Simulation summary

[DFT-PBE] InSb, (110) film, about 11 Å thick, with Bi for the outermost Sb: conduction band minimum below the vacuum level = 3.57 eV
[DFT-PBE] SnRbCsF6(11-20) in P3m1, slab thickness = 12.4 Å: conduction band minimum below the vacuum level = 2.83 eV
[PW91] monoclinic gallium oxide(100), slab thickness = 11.9 Å: conduction band minimum below the vacuum level = 4.83 eV; vs experiment: electron affinity = 4 eV (single crystal, (100) face, photoemission spectroscopy)
[DFT-PBEsol] ZrHfSr2N4(010) in C2/m, slab thickness = 6.7 Å: conduction band minimum below the vacuum level = 1.74 eV